First-principles data

- Os₂Rh₂Ir intermetallic (space group R3̄m, #166): r2SCAN average volume per atom 14 Å3/atom
- NaTm(SO₄)₂ (space group P2₁/m, #11): HSE06 (remark: 4f levels left out) calculated smallest valence-to-conduction band separation at the same k-point 8.04 eV
- PCl₃·H₂O (space group P2₁, #4): r²SCAN+D4 net magnetic moment μ 0.0 μB/atom
- IrPb (space group P6/mmm): r2SCAN shear modulus G 57 GPa, elastic modulus 151 GPa
- vanadium trioxide (V₂O₃) (space group Pbcn, #60): r²SCAN+U average volume per atom 10 Å3/atom [observed: V2O3 (R-3c): volume 9.91 Å³/atom (diffraction)]
- Na₂SrAsH (space group P4/mbm, #127): HSE06 average volume per atom 22 Å3/atom
- Nb3Mo2N6 (space group P-6m2): PBE average volume per atom 10 Å3/atom
- gadolinium nickel phosphide (GdNi₂P₂) (space group I4/mmm, #139): r2SCAN crystallographic density D_x 7.91 g/cm3, decomposition energy (negative if stable) -19 meV atom⁻¹, cohesive energy 5.09 eV per atom, total density of states (TDOS) at E_F 0.31 per eV per atom
- potassium sodium cobalt oxide (KNaCoO₃) (space group Cmcm, #63): r²SCAN+U crystallographic density D_x 3.42 g/cm3, decomposition energy (negative if stable) 49 meV atom⁻¹
- Sc₇NI₁₂ (space group R3̄, #148): r²SCAN+rVV10 average volume per atom 31 Å3/atom
- vanadium(III) oxide hydroxide (VO(OH)) (space group Pmn2₁, #31): r²SCAN+rVV10 average volume per atom 8 Å3/atom
- thallium magnesium fluoride (Tl₃Mg₂F₇) (space group I4/mmm, #139): r2SCAN formation energy per atom -2.7 eV per atom
- Mn2NiCuAs2 (space group Pmn21): r2SCAN bulk modulus 104 GPa
- LiHC₂O₄·H₂O (space group P1, #1): r²SCAN+rVV10 crystallographic density D_x 1.95 g/cm3, decomposition energy (negative if stable) 49 meV atom⁻¹, cohesive energy 4.81 eV per atom
- chromium hafnium fluoride (CrHfF₆) (space group I4/mmm, #139): r²SCAN+rVV10 largest local moment 3.14 Bohr magnetons, volume magnetization μ_0M 0.00 T, magnetic energy difference ΔE = E_other − E_FM (lowest-energy other order) -1 meV per magnetic atom
- NiCr2S4 (space group I41/amd): r²SCAN+rVV10 crystallographic density D_x 4.15 g/cm3, total density of states (TDOS) at E_F 0.493 per eV per atom